{"compound": "Zn6NbTi", "space_group": "P4/mmm, #123", "method": "GAM", "mean density of states in a window of roughly ±0.2 eV centred on EF [states/eV per atom]": 0.592}
{"compound": "AgSr2As", "space_group": "Fm-3m, #225", "method": "HSE03", "theoretical smallest direct gap [eV]": 0.432}
{"compound": "HfSeH2", "space_group": "R3m, #160", "system": "keeping the HfSH2 lattice", "method": "PBEsol", "remark": "doubtful", "theoretical Eg [eV]": 0.4}
{"compound": "TiN", "system": "(111) biaxial strain, ε = +1.2%", "method": "PBEsol", "room-temperature resistivity [uOhm cm]": 15, "experiment": "unstrained TiN (rock-salt, Fm-3m): resistivity = 25 μΩ cm"}
{"compound": "ThSi2-type YSi2", "space_group": "I41/amd", "system": "+1.5% biaxial strain in the (110) plane", "method": "SCAN+rVV10", "mean atomic volume [A^3/atom]": 19, "experiment": "unstrained YSi2 (P6/mmm): volume = 17.71 Å³/atom (diffraction)"}
{"compound": "WScMg2S3O3", "space_group": "P1, #1", "method": "PET-OMAD-S (machine-learned potential)", "mean atomic volume [A^3/atom]": 16}
{"compound": "TlCaI3", "space_group": "P21/m, #11", "method": "HSE06", "theoretical Eg [eV]": 3.9}
{"compound": "Sc2SeTe", "space_group": "R-3m, #166", "method": "SOGGA", "mean atomic volume [A^3/atom]": 22}